Simulation summary

[r²SCAN] NiSn (space group P63/mmc): net moment = 0.00 μB per atom
[r²SCAN+DMFT at 600 K] NiWO4 (space group P2/c): magnetic ions' share of the states at the poorer edge of that gap = 7 %
[PBEsol+DMFT at 600 K with a fixed double counting] Mn3Os5 (space group Cmmm), double counting: fixed, bands: pbesol, kelvin: 600: magnetic ions' share of the states at the poorer edge of the gap by DMFT, taken as 0 if there is no gap or a wide band sets it = 0.00 %
[r²SCAN] corundum-type gallium oxide: bulk modulus = 235 GPa [experiment: bulk modulus 220 GPa (powder, synchrotron X-ray diffraction in a diamond-anvil cell)]
[r²SCAN] AlB2-type YB2 (space group P6/mmm): density = 5.04 g/cm³, energy above competing phases = -8 meV/atom, cohesive energy = 6.12 eV/atom, states at Fermi level = 0.28 per eV per atom [experiment: density 5.07 g/cm³ (AlB2 type, X-ray density)]
[r²SCAN] ThCu2Ge2 (space group I4/mmm): density = 9.55 g/cm³, energy above competing phases = -48 meV/atom, cohesive energy = 4.81 eV/atom, states at Fermi level = 0.31 per eV per atom
[OFR2] Ti4PdCu (space group P4/mmm): energy of formation = -0.28 eV per atom
[r²SCAN] Ti4AlSi7 (space group I-4m2): energy of formation = -0.56 eV per atom
[r²SCAN, harmonic] Mn2Ga3 (space group P4/m): lowest optical phonon at Γ (negative if imaginary) by r2SCAN = 115 cm⁻¹, highest phonon at Γ without the LO shift by r2SCAN = 238 cm⁻¹, lowest phonon among the waves that double the cell (negative if imaginary) by r2SCAN = 68 cm⁻¹, most imaginary phonon (negative, or 0 if there is none) by r2SCAN = 0 cm⁻¹, top of the phonon spectrum by r2SCAN = 246 cm⁻¹, mean phonon frequency by r2SCAN = 159 cm⁻¹
[r²SCAN] KCa5Mg5AlSi12O36 (space group C2): volume = 10.9 Å³ per atom
[r²SCAN] TbTi4N6 (space group Cmcm): volume = 10.5 Å³ per atom
[r²SCAN] 413 MAX phase AlTi4N3(10-12): work function = 3.34 eV